First-principles data

orthorhombic Ti2TaW3 (#65)
functional: PET-OMAD-S (machine-learned potential)
mean atomic volume: 16 Å3/atom

hexagonal Au5Cu (#189), fixed Au5Ag cell
functional: HSEsol
computed band gap: 0.0 eV

trigonal Cd3Sb2 (#164), fixed In3Sb2 cell
functional: DFT-r2SCAN
mean density of states in a window of roughly ±0.2 eV centred on EF: 0.378 states/eV per atom
directionally averaged bare plasma frequency: 3.025 eV
intraband plasma frequency ωp (E ∥ ab): 3.113 eV
c-axis unscreened plasma energy: 2.840 eV
⟨ρλ⟩ (orientational average): 32.85 10⁻¹⁶ Ω m²
ρλ perpendicular to the c-axis: 31.57 10⁻¹⁶ Ω m²

tetragonal MgScSn2 (#123)
functional: MACE-MPA-0 (machine-learned potential)
heat of formation: -0.4 eV/atom

rhombohedral NaGeSb (#160)
functional: vdW-DF
mean atomic volume: 30 Å3/atom

monoclinic KSnBrI2 (#11)
functional: rVV10
density: 4.343 g/cc
average nearest-neighbor distance: 3.036 Å
lattice parameter a: 9.081 Å
cell length b: 4.690 Å
c-axis length: 9.163 Å
β angle of the conventional unit cell: 105.6 deg

tetragonal ZnTl2SiP4 (#121)
functional: rev-vdW-DF2
heat of formation: 0.0 eV/atom

HfNi2Ga (Fm-3m), on the lattice of TiNi2Ga
functional: DFT-HSE06
spin polarisation in the vicinity of the Fermi level: -1.08 %
maximum local spin moment: 0.178 Bohr magnetons

monoclinic CdAu2F8 (#12)
functional: DFT (LDA)
remark: doubtful
me*: 1.45 mₑ

NbVRuC (P-6m2)
functional: DFT-PBEsol
electron-phonon resistivity at 300 K: 46 micro-ohm cm

Si7C (I-42m)
functional: SCAN
computed band gap: 0.6 eV

orthorhombic MgAs2 (#33)
functional: MS2
heat of formation: -0.4 eV/atom

tetragonal Sc3LiAl2 (#123)
functional: DFT-PBEsol
remark: without LO-TO splitting
ω_max(Γ): 342 cm^-1

rhombohedral KLaIn2I6 (#146)
functional: PET-OMAD-S+D3(BJ) (machine-learned potential)
remark: doubtful: it relaxed to a cell whose proportions differ from the given one's by over 8%
wavenumber of the lowest-lying optical phonon at the Brillouin zone centre (negative if imaginary): 15.95 cm^-1

tetragonal RhSn2 (#140), under biaxial strain of +1% in the (001) plane
functional: HISS
mean atomic volume: 19 Å3/atom
experiment: unstrained RhSn2 (I4/mcm): volume 19.25 Å³/atom (diffraction)

CaPtBr6 (R-3)
functional: DFT-r2SCAN
hole conductivity effective mass (directional harmonic mean): 1.816 mₑ